DFT-r2SCAN run on In3Ga2Bi5 (P4/mmm) (remark: doubtful) finished: mean density of states in a window of roughly ±0.2 eV centred on EF = 0.481 states/eV per atom
WC run on Hf4Zr4CN (C2/m, no. 12) finished: mean density of states in a window of roughly ±0.2 eV centred on EF = 0.809 states/eV per atom
r2SCAN+D3(BJ) run on AgH4C2N3S2 (P21/c, no. 14) finished: cell volume per atom = 13 Å^3/atom [measured: volume = 14.31 Å³/atom (diffraction)]
DFT-HSE06 run on ZnNi5 (R32, no. 155) (remark: doubtful: it includes the strain energy of another functional's geometry) finished: E_form = 0.0 eV per atom
HISS run on Sc4SbS2 (Cmcm, no. 63), under biaxial strain of -3% in the (001) plane finished: cell volume per atom = 20 Å^3/atom
DFT-r2SCAN run on Mg2Hg2Zn3CdS8 (Pm, no. 6) finished: cell volume per atom = 23 Å^3/atom
v2-sregTM run on Mn2Ir (C2/m) finished: mean density of states in a window of roughly ±0.2 eV centred on EF = 0.989 states/eV per atom
DFT-r2SCAN run on Sc2PdSi2 (C2/m), -1.2% uniaxial strain along [001] finished: E_strained − E_unstrained = 1.317 meV atom⁻¹, σ (uniaxial, tension positive) = -2.037 GPa
rev-vdW-DF2 run on HfNb2MoS8 (Imm2, no. 44) finished: cell volume per atom = 19 Å^3/atom
r2SCAN+D3(BJ)-ATM run on Y3ScO6 (R3, no. 146), under uniaxial strain of +1.6% in the [0001] direction finished: calculated band gap Eg = 5.2 eV
SevenNet-l3i5 (machine-learned potential) run on ErLi2Au3 (P4/mmm) (remark: not the ground state) finished: stiffness matrix element C44 = 25.25 GPa, ν (Hill average) = 0.374, polycrystalline longitudinal sound velocity = 2.777 km s⁻¹, vt (polycrystal) = 1.247 km s⁻¹, elastic Debye temperature θD = 158.1 K
optPBE-vdW run on SrAg2SnS3Se (P1), +1.5% uniaxial strain along [010] finished: cell volume per atom = 26 Å^3/atom
DFT-r2SCAN run on Mg2Pt2ZnIn (P-4m2, no. 115), at p = 2 GPa finished: cell volume per atom = 19 Å^3/atom
LDA (VWN) run on URuAl5 (P4/mmm, no. 123) (remark: not the ground state) finished: mean density of states in a window of roughly ±0.2 eV centred on EF = 0.921 states/eV per atom, near-EF spin polarization = 13.03 %, highest spin moment of any atom = 1.350 Bohr magnetons
PET-MAD-S 1.6 (machine-learned potential) run on PbSn2HgS4 (Cmmm, no. 65) finished: lowest zone-center optical phonon frequency (negative if imaginary) = -105.7 cm⁻¹
DFT-PBEsol run on Au3Sn4 (C2/m, no. 12) finished: unit-cell edge length a = 7.832 Å, lattice constant b = 4.527 Å, lattice parameter c = 9.650 Å, mass density = 10.75 g/cm^3, average nearest-neighbor distance = 2.796 Å, β (conventional cell) = 105.8 degrees